Simulation summary

| formula | space group | case | method | remark | result | experiment |
|---|---|---|---|---|---|---|
| Hf2Ag (001) surface | No. 139 | - | DFT (r2SCAN) | - | γ_surf 1.48 J/m^2 | - |
| Sc5TlGa2 | No. 140 | - | r²SCAN+rVV10 | the magnetic order is undecided | largest local moment 0.15 μ_B; spontaneous magnetization 0.09 T; absolute value of the spin polarization at EF 13 % | - |
| Y2HfO5 | No. 63 | Si_i | the study of a defect (r²SCAN, against HSE06's band edges) | - | ΔEf of the defect at midgap under optimal growth conditions for its formation 0.45 eV; formation energy of the interstitial with the Fermi level at midgap, referenced to the pure element 0.45 eV | - |
| Gd2HgO4 | No. 12 | - | r²SCAN+rVV10 | the magnetic order is undecided | largest local moment 6.84 μ_B; spontaneous magnetization 0.00 T; min(E_non-FM) − EFM -4 meV per magnetic atom | - |
| Ta2W4Mo | R-3m | (10-17) surface | DFT (r2SCAN) | - | E_vac − EF 4.78 eV | - |
| Zn11ZrMo12O48 | No. 5 | - | r²SCANh | - | volumetric mass density 5.75 g/cm^3 | - |
| BaAg2Ge2 | No. 139 | - | DFT-PBEsol | - | net magnetic moment μ 0.00 Bohr magnetons per atom | - |
| PtIn7Se20 | No. 1 | - | r²SCAN+rVV10 | - | net magnetic moment μ 0.00 Bohr magnetons per atom | - |
| Na2AgAl3(P2S6)3 | C2 | - | r²SCAN+rVV10 | - | average volume per atom 20.6 Å^3/atom | - |
| Ba2AsO3N | No. 62 | - | DFT (r2SCAN) | - | average volume per atom 17.3 Å^3/atom | - |
| calcium ferrite-type strontium indate (001) surface | - | - | r²SCAN+rVV10 | - | ionization energy 5.60 eV | - |
| RbKSrNb6Cl18 | R3 | - | hybrid DFT (HSE06) | - | average volume per atom 25.4 Å^3/atom | - |
| CoSbS (cobalt antimony sulfide) | No. 198 | P_i | r²SCAN, against HSE06's band edges | - | defect donor level below the conduction band edge 0.62 eV; trap depth of the deepest defect level, relative to the nearest band edge 0.64 eV | - |
| Sr2CaZr3O9 | No. 123 | - | r²SCAN+rVV10 | - | calculated E_gap 3.89 eV | - |
| HfSnO4 | Pmn21 | no spin | DFT (r2SCAN) | - | E_f -2.81 eV/atom | - |
| ZrAsTe | No. 71 | - | DFT (r2SCAN) | - | volumetric mass density 6.74 g/cm^3; energy above the convex hull of competing phases -6 meV per atom; atomisation energy per atom 4.62 eV/atom; N(EF) 0.12 per eV per atom | - |
| ZrSe2 (zirconium diselenide) | No. 164 | N_i | the study of a defect (r²SCAN+rVV10, against HSE06's band edges) | - | ΔEf of the defect at midgap under optimal growth conditions for its formation 1.80 eV; formation energy of the interstitial with the Fermi level at midgap, referenced to the pure element 0.77 eV | - |
| Sr2AuSb | No. 225 | - | DFT (r2SCAN) | - | average volume per atom 30.7 Å^3/atom | - |
| FeSn2 (iron distannide) | No. 70 | - | DFT (r2SCAN) | - | E_f 0.16 eV/atom | - |
| Ti6MoRh5 | Cmmm | neutral Rh vacancy, Rh-rich | DFT (r2SCAN) | - | ΔEf 1.83 eV | - |
| RhAg24Sn7 | No. 44 | - | DFT (r2SCAN) | - | E_f 0.04 eV/atom | - |
| La3Zr5N8 | No. 166 | V_N[0], nitrogen-rich environment | DFT (r2SCAN) | - | ΔEf 3.59 eV | - |
| D022 titanium trialuminide | - | - | a learned potential, Reuss's bound at 300 K, on a structure that the potential relaxed and DFT didn't | - | Reuss bulk modulus at 300 K from a machine-learning interatomic potential 103.8 GPa | bulk modulus 97 GPa (ultrasonic pulse echo) |
| In3Se2S2 | C2/m | - | DFT (r2SCAN) | - | E_f -0.67 eV/atom | - |